## monoclinic Ge₆SeTe₅ in #8, (001) in-plane biaxial strain of +2%
r²SCAN results
volume per atom: 27.9 Å³ per atom

## orthorhombic silver ferrite in #63
SevenNet-0 (machine-learned potential) results
remark: doubtful
volume per atom: 12.9 Å³ per atom
observed: AgFeO2 (R-3m): volume 12.39 Å³/atom (diffraction)

## tetragonal Ba₄PbHf₅O₁₅ (barium lead hafnium oxide) in #123
PBE results
volume per atom: 14.7 Å³ per atom

## cubic ordered AgCl₀.₅Br₀.₅ in #227
GFN1-xTB (tight binding) results
volume per atom: 23.4 Å³ per atom

## PbBaZr2O6 in P4/mmm
PBEsol results
volume per atom: 14.5 Å³ per atom

## HfZrNb2N4 in P2/m
PBEsol results
volume per atom: 11.0 Å³ per atom

## orthorhombic intermetallic FeMnNi in #42, uniaxial [100] strain of +2%
MEAM (force field) results
volume per atom: 11.8 Å³ per atom

## orthorhombic ordered Sn₀.₅Ge₀.₂₅Si₀.₂₅O₂ in #65, uniaxial [010] strain of +0.75%
SevenNet-l3i5+D3(BJ) (machine-learned potential) results
volume per atom: 10.5 Å³ per atom